Computed values

monoclinic tantalum tetratelluride (TaTe4) [C2/c], Ti_Ta, sublattice concentration 1/6
functional: DFT-r2SCAN
computed gap between filled and empty levels: 0.000 eV

hexagonal lithium antimonide (Li3Sb) [P63/mmc]
functional: DFT-PBE
computed smallest direct gap: 1.902 eV
measured: Li3Sb (Fm-3m): smallest direct gap = 3.1 eV (film, optical)

trigonal In2AlP2As [P3m1]
functional: DFT (LDA)
hole mass (harmonic mean over directions): 0.132 m_e

trigonal Sn3SeTe2 [P-3m1], (10-10) surface, 7.6 Å thick
functional: DFT-PBEsol
ionization energy: 4.85 eV

tetragonal scheelite BVO, neutral interstitial vanadium, 24-atom simulation cell, with respect to the elemental phases
functional: DFT-r2SCAN
defect formation energy: -0.24 eV

tetragonal Mn2ZnAl [P4/mmm], (110) surface, 5.7 Å thick
functional: DFT-PBEsol
computed band gap: 0.00 eV

trigonal In2CO [P3m1], H_O, sublattice concentration 1/9
functional: DFT-PBE
density of states within about 0.4 eV of the Fermi level: 0.203 states/eV per atom

tetragonal ordered Ge2.5Si0.5N4 [I-4], Bi_Ge (site 2 of 2), sublattice concentration 1/10
functional: DFT-PBE
remark: doubtful: the moment doesn't fit the electron count, so bands are partly filled on this k-mesh
computed widest gap near the Fermi level: 0.330 eV
computed gap between filled and empty levels: 0.000 eV

orthorhombic Mg6SnAs [Amm2], Ag_Mg (next to 10 Mg and 2 Sn), 4.17% Ag substitution
functional: DFT-PBEsol
density of states within about 0.4 eV of the Fermi level: 0.354 states/eV per atom

tetragonal ordered Hf0.5Zr0.5O2 [I-4m2]
functional: DFT-r2SCAN
volume: 14.1 Å³/atom

claudetite (arsenic(III) oxide)
functional: PBE+D3(BJ)
mean spacing of the layers: 6.426 Å

cubic ordered Al0.25In0.75N [P-43m]
functional: HSEsol
computed band gap: 1.50 eV

Ge [P43212], Si substituting for Ge (site 1 of 2), 1 in 24
functional: DFT-PBE
lattice constant a: 6.002 Å
lattice constant c: 7.102 Å
mean distance from the doped site to its 4 nearest neighbours: 2.466 Å
change in volume per atom: -0.608 %

orthorhombic PdNiGe2 [Pmn21], (100) surface, 5.3 Å thick
functional: DFT-r2SCAN
work function: 4.40 eV

trigonal GaAl2P2As [P3m1], Hg_Al (next to 3 As and 1 P), sublattice concentration 1/8
functional: DFT-PBEsol
substitution energy: 1.92 eV

Ba2ScTaO6 [Amm2]
functional: SCAN
computed widest gap near the Fermi level: 1.897 eV
computed gap between filled and empty levels: 1.897 eV
measured: Ba2ScTaO6 (Fm-3m): band gap = 4.66 eV (powder, diffuse reflectance)